- Ca4Ag4Bi3Sb (I4mm): PET-OMAD-S (machine-learned potential) atomic volume 26 Å3/atom
- MnPd2 (Cmcm): HSE06 (remark: not the ground state) magnetic moment 1.6 Bohr magnetons per atom
- Sn2ZrO4 (P4_2/mbc): HSE06 calculated E_g^dir 2.716 eV, Voigt–Reuss–Hill shear modulus 21.30 GPa, isotropic Young's modulus in the Voigt–Reuss–Hill (VRH) scheme 57.25 GPa, second-order elastic constant C11 67.78 GPa, second-order elastic constant C12 62.04 GPa, second-order elastic constant C13 32.28 GPa
- CaSbNO2 (I4/mcm): WC atomic volume 12 Å3/atom
- ZrGeSi4N8 (I-4): PBEsol effective mass of electrons 0.50 m_e
- TiV2S6 (P-31m): LDA (remark: doubtful: it includes the strain energy of another functional's geometry) formation energy per atom -1.1 eV per atom
- CdZr3C2 (P6_3/mmc): r2SCAN formation energy per atom -0.8 eV per atom
- Mn2Ir4GaAl (P4/mmm): HSE06 calculated bandgap 0.0 eV
- AgPd5AlGa (I4mm): r2SCAN atomic volume 15 Å3/atom
- SrAuGe2 (Cmcm): LDA calculated bandgap 0.0 eV
- Sc2Al3BN6 (R3), +1% biaxial strain in the (0001) plane: HSE06 effective mass of electrons 1.36 m_e
- Ag2PdO2 (Immm), -2% biaxial strain in the (010) plane: LDA atomic volume 12 Å3/atom [measured: unstrained Ag2PdO2 (Immm): volume = 13.56 Å³/atom (diffraction)]
- SrIrGe3 (I4mm), +1.5% uniaxial strain along [110], other dimensions held: optB88-vdW calculated bandgap 0.0 eV
- ThCu2Sb2 (P-3m1), +1.5% biaxial strain in the (0001) plane: r2SCAN calculated bandgap 0.0 eV
- Mg2SnSi2O8 (C2/m): SevenNet-0 (machine-learned potential) (remark: without LO-TO splitting) ω_max(Γ) 760 cm⁻¹
- NbV5 (Cmmm): PBEsol wavenumber of the lowest-lying optical phonon at the Brillouin zone centre (negative if imaginary) 138.0 cm⁻¹
- Be2Mg3Se2Te3 (R3m), -2% biaxial strain in the (0001) plane: PBEsol calculated E_g^dir 1.181 eV
- W2Ag4CuNi (P4/nmm): MACE-MPA-0 (machine-learned potential) formation energy per atom 0.7 eV per atom
- Fe3CoNi8 (C2/m): PBEsol formation energy per atom -0.1 eV per atom
- PdPt2NiGe2 (P3m1): N12 density of states within about 0.2 eV of the Fermi energy 0.422 states/eV per atom
- Mn2CoInN (P4/mmm): MN15-L (remark: doubtful) density of states within about 0.2 eV of the Fermi energy 0.701 states/eV per atom, spin polarization near the Fermi level 19.91 %, maximum local spin moment 3.468 μ_B
- FeIr3 (Pm-3m), on the lattice of UIr3: PBEsol+DMFT largest screened d-shell local moment in the paramagnetic phase 2.561 μ_B, instantaneous d-shell moment (maximum over sites) 2.845 μ_B
- BrI (Cmcm): revPBE0 calculated bandgap 3.0 eV
- Ca2Zn4AlSi3 (C222): PBEsol atomic volume 18 Å3/atom